Ba2ZnBiSb (Ima2), (100) plane strained biaxially by +1.2%; PBE; atomic volume: 39 Å³ per atom
Cu6FeGeS8 (F-43m), external pressure of 20 GPa; PBEsol; atomic volume: 15 Å³ per atom
CP2 (Pa-3); PBEsol; atomic volume: 12 Å³ per atom
BAlSb2 (P3m1); PBEsol; atomic volume: 23 Å³ per atom
ZrGe2SiO8 (C2), (001) plane strained biaxially by -1.5%; PBEsol; atomic volume: 16 Å³ per atom
Cu2InGaTe4 (I-4), -1.5% uniaxial strain along [001]; PBEsol; atomic volume: 28 Å³ per atom
TiNbGe2Si2 (C2); PET-OMat-S (machine-learned potential); atomic volume: 15 Å³ per atom
MgInAlO4 (Imma), -2% [001] uniaxial strain; BLYP; atomic volume: 12 Å³ per atom
Sc2GaIn3N6 (Cm), (100) plane strained biaxially by -2%; PBEsol; atomic volume: 11 Å³ per atom
CoV2 (Fm-3m); optB88-vdW; atomic volume: 14 Å³ per atom
ZrSi4GeN8 (I-4), (001) plane strained biaxially by +1.6%; GFN1-xTB (tight binding); atomic volume: 11 Å³ per atom
ordered Ga0.8Al0.2P (R3m), (0001) plane strained biaxially by -0.75%; LDA; atomic volume: 20 Å³ per atom
1T-tin(IV) sulfide, (0001) plane strained biaxially by +0.5%; vdW-DF-cx; atomic volume: 23 Å³ per atom
LaPt5 (P6/mmm); PET-OMAD-S (machine-learned potential); atomic volume: 18 Å³ per atom [measured: volume 18.42 Å³/atom (diffraction)]
Hf2ZrTiN4 (R3m), +0.5% [11-20] uniaxial strain; SevenNet-0 (machine-learned potential); atomic volume: 11 Å³ per atom
KCu2VSe4 (Ama2), (100) plane strained biaxially by -1%; PBE; atomic volume: 25 Å³ per atom [measured: unstrained KCu2VSe4 (Ama2): volume 24.37 Å³/atom (293 K, diffraction)]
TaGe (F-43m); PBEsol; atomic volume: 24 Å³ per atom
trigonal tellurium, +2.4% [0001] uniaxial strain; PBE; atomic volume: 35 Å³ per atom [measured: unstrained Te (P3121): volume 33.94 Å³/atom (diffraction)]
NbMo2 (P-3m1); PBEsol; atomic volume: 16 Å³ per atom
Y2HfTiO7 (Cm); r2SCAN; atomic volume: 13 Å³ per atom
NbRuO4 (Cmmm); PET-OMat-S (machine-learned potential); atomic volume: 12 Å³ per atom
ZrWMo2S8 (Pmm2); PBE+D3(BJ); atomic volume: 18 Å³ per atom
ordered Ta0.25Nb0.75O2 (Cmmm), (001) plane strained biaxially by -1%; PBEsol; atomic volume: 12 Å³ per atom
Co3NiSi8 (Cmmm); PBEsol; atomic volume: 13 Å³ per atom
Hf2N2O (Cm); PET-OMAD-S (machine-learned potential); atomic volume: 12 Å³ per atom
Pd4SiGe (P-6m2), at 3 GPa; PBEsol; atomic volume: 14 Å³ per atom
MnZnO2 (I41/amd); MACE-MPA-0 (machine-learned potential); atomic volume: 11 Å³ per atom
LiAsF6 (R-3); PET-OMat-S (machine-learned potential); atomic volume: 13 Å³ per atom
TiTaO4 (Cmmm); RPBE; atomic volume: 12 Å³ per atom
Sc2In2GaN5 (Cm); PET-OMat-S+D3(BJ) (machine-learned potential); atomic volume: 12 Å³ per atom
Co2AgCu (R3m), +1% biaxial strain in the (0001) plane; EAM (force field); atomic volume: 13 Å³ per atom
BaSrZr2O6 (Amm2), +1% [001] uniaxial strain; PBEsol; atomic volume: 14 Å³ per atom